At the r2SCAN level, Cd3Mg4O7 [#139] (remark: without LO-TO splitting) shows a maximum zone-center phonon frequency (no LO-TO splitting) of 680 cm-1. At the HSEsol level, BTaO4 [#216] shows a conduction-band effective mass of 0.65 m₀. According to HSEsol+SOC, Lu2ZrInO [P4/mmm] has a calculated band-gap energy of 0.0 eV. According to HSE06, zinc-blende GaSb [#216] (strained +2.4% in shear between [001] and [110]) has a calculated direct band gap of 0.701 eV, a strain energy Es of 2.347 meV per atom and a shear component of the stress tensor of 1.096 GPa. In experiments on unstrained GaSb (zincblende, F-43m), the band gap is 0.7 eV (300 K). At the TASK level, AgScMnCl6 [P312] shows a largest atomic spin magnetic moment of 4.629 μB. According to PBEsol, ZnV2O6 [C2] (-0.75% biaxial strain in the (100) plane) has a strain energy Es of 0.626 meV per atom. At the PBEsol level, Zn5Au [#189] (under biaxial strain of -1.5% in the (0001) plane) shows a density of states within about 0.2 eV of the Fermi energy of 0.233 states/eV per atom, a strain energy Es of 4.093 meV per atom and an average of the two in-plane principal stresses (tension taken as positive) of -2.297 GPa. According to PBEsol, RuPdO2 [R-3m] (remark: doubtful: two programs disagree under PBEsol) has a ρ0λ along c of 42.47 10⁻¹⁶ Ω m².